Simulation summary

r2SCAN+U predicts that Be$_{11}$CrO$_{12}$ (space group P4$_{2}$/mmc) has a mean atomic volume of 7.2 Å3/atom.
r2SCAN+U gives Ta2V4O9 (space group R-3c) a mean atomic volume of 10.8 Å3/atom.
DFT-r2SCAN predicts that stannite-type CuZn$_{2}$GaSe$_{4}$ has a mean atomic volume of 22.2 Å3/atom.
r2SCAN+rVV10 predicts that RbTlIn$_{2}$Se$_{4}$ (space group I422) has a mean atomic volume of 28.7 Å3/atom.
DFT-r2SCAN gives Cs$_{2}$Bi$_{3}$Sb (space group R-3m) a mean atomic volume of 37.8 Å3/atom.
DFT-r2SCAN predicts that LaYNi$_{4}$As$_{4}$ (space group P4/mmm) has a mean atomic volume of 16.7 Å3/atom.
DFT-HSE06 predicts that Na$_{2}$LaAg(BO$_{3}$)$_{2}$ (space group P2$_{1}$/c) has a mean atomic volume of 12.9 Å3/atom.
vdW-DF3-opt2 predicts that La$_{2}$AsI$_{2}$ (space group R-3m) has a mean atomic volume of 35.6 Å3/atom.
HSEsol predicts that NaCuGe$_{2}$Te$_{3}$ (space group P6$_{3}$mc) has a mean atomic volume of 25.3 Å3/atom.
DFT-r2SCAN predicts that NaTaO$_{2}$ (space group P2$_{1}$/m) has a mean atomic volume of 11.1 Å3/atom.
r2SCAN+rVV10 predicts that RbZnCl$_{3}$ (space group Pnma) has a mean atomic volume of 24.5 Å3/atom.
r2SCAN+rVV10 gives LaBe$_{2}$N$_{2}$ (space group P4/mbm) a mean atomic volume of 11.7 Å3/atom.
DFT-r2SCAN gives Tb$_{2}$YN (space group P-3m1) a mean atomic volume of 24.2 Å3/atom.
DFT (LDA) gives Cu$_{3}$In (space group Cmcm) a mean atomic volume of 13.1 Å3/atom.
DFT-r2SCAN predicts that LiGa$_{2}$AsS$_{2}$ (space group I-4m2) has a mean atomic volume of 20.9 Å3/atom.
DFT-HSE06 gives B2AsP (space group I-42d) a mean atomic volume of 12.5 Å3/atom.
DFT-r2SCAN gives Ti4NbN5 (space group R-3m) a mean atomic volume of 9.7 Å3/atom.
DFT-HSE06 predicts that Ga4SnO8 (space group C2/m) has a mean atomic volume of 11.6 Å3/atom.
DFT-HSE06 gives LiSc(OCN)$_{2}$(OH)$_{2}$ (space group Cm) a mean atomic volume of 12.0 Å3/atom.
DFT-r2SCAN gives NaCa2C6S2 (space group R3m) a mean atomic volume of 15.4 Å3/atom.
DFT-r2SCAN predicts that SiP (space group P2/m) has a mean atomic volume of 20.6 Å3/atom. In experiments on SiP (Cmc21), the volume is 20.64 Å³/atom (293 K, diffraction).
DFT-r2SCAN predicts that Sr5Ge2N6 (space group C2/c) has a mean atomic volume of 17.5 Å3/atom.
DFT-r2SCAN gives Zr$_{5}$Ge$_{3}$ (space group P6$_{3}$/mcm) a mean atomic volume of 19.9 Å3/atom.
r2SCAN+U+rVV10 gives VMoO5 (space group P4/n) a mean atomic volume of 12.7 Å3/atom. When it is measured, the volume is 13.30 Å³/atom (diffraction).